Simulation summary

At the PBEsol level, ZnAlSbTe (No. 160) (-1% strain applied along the [1-100] axis) shows a calculated electronic band gap of 1.1 eV.
According to OFR2, Ge3Ga3Sb3SeS2 (No. 157) (-1% strain applied along the [11-20] axis) has a calculated electronic band gap of 0.4 eV.
At the WC level, the Hf-Au-Al compound HfAuAl (No. 216) (-0.5% (001) biaxial strain) shows a calculated electronic band gap of 0.6 eV.
According to PBEsol, V2MoCr (Fm-3m) (+0.75% uniaxial strain along [110]) has a calculated electronic band gap of 0.0 eV.
According to HSE06, Al5Sb3Se3 (No. 25) (same cell size and shape as Al5As3Se3) has a calculated electronic band gap of 0.9 eV.
According to DD-PBE0, ordered RbBr0.75I0.25 (No. 65) has a calculated electronic band gap of 6.8 eV.
At the HSE06 level, calcium aluminum niobium oxide (Ca2AlNbO6) (No. 87) (same cell size and shape as Sr2AlNbO6) shows a calculated electronic band gap of 4.8 eV.
According to r²SCAN, Zn2Ge2P3Sb (C2) (-2.4% uniaxial strain along [010]) has a calculated electronic band gap of 0.9 eV.
At the HSE06 level, the Zr-Ru-Ag compound ZrRuAg2 (No. 123) shows a calculated electronic band gap of 0.0 eV.
According to r²SCAN, ordered Mg0.25Cd0.75S (No. 25) has a calculated electronic band gap of 2.0 eV.
According to DD-r²SCANH, zircon-type ScVO4 (I41/amd) has a calculated electronic band gap of 4.9 eV. Experimentally, it has an optical gap of 3.49 eV (77 K, lowest band of the luminescence excitation spectrum).
According to LDA (VWN), the Ni-Cu-Al compound NiCu3Al2 (No. 65) has a calculated electronic band gap of 0.0 eV.
According to B3PW91, GaB2P3 (No. 156) (under 8 GPa) has a calculated electronic band gap of 1.0 eV.
According to HSE06, In3Al3Sb2As4 (No. 156) has a calculated electronic band gap of 0.9 eV.
At the PBEsol level, titanium oxide (Ti2O3) (No. 12) shows a calculated electronic band gap of 0.0 eV. Measurements on Ti2O3 (corundum, R-3c) find a band gap of 0.1 eV (approximate, low-temperature insulating phase).
At the r²SCAN+SOC level, CaMgLaAg (P4mm) shows a calculated electronic band gap of 0.0 eV.
According to HSEsol, the Ba-Rh-Zn compound Ba2Rh2Zn (No. 166) has a calculated electronic band gap of 0.0 eV.
According to HSE06, YNbO4 (P2/c) has a calculated electronic band gap of 5.0 eV. Experiment gives YNbO4 (C2/c) a band gap of 4.1 eV.
At the HSE06 level, B3N2As (No. 119) (-1.2% strain applied along the [001] axis) shows a calculated electronic band gap of 1.8 eV.
According to HSE06, K3ClBr2 (No. 164) (under 1.5 GPa) has a calculated electronic band gap of 5.9 eV.
At the LDA level, Zr2N2Se (No. 194) (-1% (0001) biaxial strain) shows a calculated electronic band gap of 0.3 eV.
According to r²SCAN+SOC, NiAs-type CrSe (No. 194) (remark: not the ground state) has a calculated electronic band gap of 0.0 eV.
At the r²SCAN+rVV10 level, copper tin oxide (Cu2SnO2) (No. 15) shows a calculated electronic band gap of 0.6 eV.
At the PBEsol level, ruthenium silicide (RuSi) (No. 12) shows a calculated electronic band gap of 0.0 eV. When RuSi (P213) is measured, the band gap is 0.31 eV (activated resistivity).
At the LDA level, indium bismuth oxide (InBiO4) (No. 13) ((001)-plane biaxial strain: +3%, cell clamped out of plane) shows a calculated electronic band gap of 0.0 eV.
According to HISS+SOC, the La-Y-Cu compound LaYCu2 (No. 123) has a calculated electronic band gap of 0.0 eV.
According to HISS, strontium zirconium oxide (SrZrO3) (No. 62) (under +2.25% shear between [010] and [100]) has a calculated electronic band gap of 6.1 eV.
According to rMS-RPBEl, the Ba-Ir-Cd compound BaIr2Cd (No. 166) has a calculated electronic band gap of 0.0 eV.
At the HSE06 level, scandium aluminum oxide (Sc3AlO) (No. 221) shows a calculated electronic band gap of 0.0 eV.
At the TPSSh level, aluminum nitride (AlN) (-2.4% (10-10) biaxial strain) shows a calculated electronic band gap of 5.2 eV. Experimentally, unstrained AlN (P63mc) has a band gap of 5.9 eV.
At the HSE06 level, TeSe2 (No. 92) shows a calculated electronic band gap of 1.1 eV.
At the HSEsol level, ordered Al0.5In0.5SiS3 (No. 8) shows a calculated electronic band gap of 1.9 eV.